Calculated properties

| Crystal | Space group | Case | measured | Theory | Remark | Result |
|---|---|---|---|---|---|---|
| AlGaSb2 | P-4m2, #115 | - | - | optB88-vdW | - | energy of mixing from GaSb and AlSb in the F-43m structure 3.512 meV/atom |
| BaAg2Sn | R-3m, #166 | - | - | r2SCAN+SOC | - | theoretical band gap 0.00 eV |
| Ag2CdSiSe2S2 | Pc, #7 | - | - | AM05 | doubtful: it includes the strain energy of another functional's geometry | energy of formation -0.37 eV per atom |
| LaGaF6 | Fm-3m | - | - | r2SCAN meta-GGA | - | volume 18.8 Å³ per atom |
| MgAg2Al2 | C2/m, #12 | 3 GPa | - | HSE06 hybrid DFT | - | theoretical band gap 0.00 eV |
| SrCuAgPbSSe3 | P1, #1 | - | - | MACE-MPA-0 (machine-learned potential) | - | lowest optical phonon at the zone centre (negative if imaginary) 41.14 cm⁻¹ |
| chalcopyrite silver aluminium selenide | - | - | band gap = 2.55 eV | B3PW91 | - | theoretical smallest direct gap 2.464 eV |
| GeSi9 | I-4, #82 | - | - | DFT (PBEsol) | - | long-wavelength refractive index (mean over directions) 3.696 |
| NaAgPtF6 | P312, #149 | - | - | SevenNet-0 (machine-learned potential) | - | energy of formation -1.62 eV per atom |
| LiCd2GaS4 | I-42m, #121 | under biaxial strain of +1.5% in the (001) plane | - | HSE03 | - | volume 23.1 Å³ per atom |
| Al4N3P | P-43m, #215 | 12 GPa | - | revPBE0 | doubtful | theoretical smallest direct gap 1.324 eV |
| Nb4Se3S | P-6m2, #187 | - | - | PET-OMat-S (machine-learned potential) | - | lowest optical phonon at the zone centre (negative if imaginary) 92.58 cm⁻¹ |
| CaZn2PBr3 | Pm, #6 | - | - | optPBE-vdW | doubtful: it relaxed to a cell whose proportions differ from the given one's by over 8% | mean electron mass 0.23 electron masses |
| In5NAs4 | Imm2, #44 | - | - | optB86b-vdW | - | density of states within about 0.2 eV of the Fermi level 0.036 states/eV per atom |
| Y2NiPtC | P4/mmm, #123 | - | - | DFT (PBEsol) | - | density of states within about 0.2 eV of the Fermi level 0.456 states/eV per atom; shear modulus (Hill average) 59.85 GPa; Young's modulus (Hill average) 155.9 GPa; elastic constant C11 233.1 GPa; elastic constant C12 64.25 GPa; elastic constant C13 66.58 GPa |
| Au | Fm-3m | -3% uniaxial strain along [001] | unstrained Au (Fm-3m): resistivity = 2.4 μΩ cm (300 K), resistivity = 2.22 μΩ cm (293 K), electron–phonon coupling constant = 0.13 (femtosecond pump-probe reflectivity) | DFT (PBEsol) | doubtful: the k-mesh, or the interpolation on it, may be too coarse | resistivity from phonons at 300 K (in the basal plane) 2.397 μΩ cm; resistivity from phonons at 300 K (along c) 2.366 μΩ cm; electron-phonon coupling constant λ 0.168; electrons' mean free path at 300 K 36.44 nm |
| β-NbNO | - | - | - | DFT (PBEsol) | - | highest zone-centre vibration of the computed cell 794.0 cm⁻¹ |
| cubic cerium dioxide | - | - | thermal conductivity = 12 W/(m K) (fluorite) | r2SCAN meta-GGA | - | lowest optical phonon at the zone centre (negative if imaginary) 270.9 cm⁻¹; mean lattice thermal conductivity at 300 K 14.49 W/(m K); mean lattice thermal conductivity at 300 K with a single isotope of each element 14.51 W/(m K) |
| ZrV3In2C2 | P3m1, #156 | - | - | PBEsol+SOC | - | density of states within about 0.2 eV of the Fermi level 0.704 states/eV per atom |
| DyCoSi3 | I4mm, #107 | - | - | r2SCAN meta-GGA | - | net moment 0.95 μB per atom |
| aluminum antimonate | Cmmm, #65 | fixed AlAsO4 cell | - | r2SCAN meta-GGA | - | mean distance to the nearest neighbour 1.833 Å; mean distance from the Sb site to its 6 nearest neighbours 1.910 Å |
| Hf2NbMo3 | R-3m, #166 | - | - | DFT (PBEsol) | - | volume 17.9 Å³ per atom |
| Ga2AsBi | I-42d | - | - | r2SCAN meta-GGA | - | density 6.514 g/cm³; mean distance to the nearest neighbour 2.542 Å; lattice constant a 6.016 Å; lattice constant c 11.93 Å; mean distance from As to its 4 nearest neighbours 2.481 Å |
| Sn2STe | R-3m, #166 | 2 GPa | - | rVV10 | - | lowest optical phonon at the zone centre (negative if imaginary) -29.16 cm⁻¹ |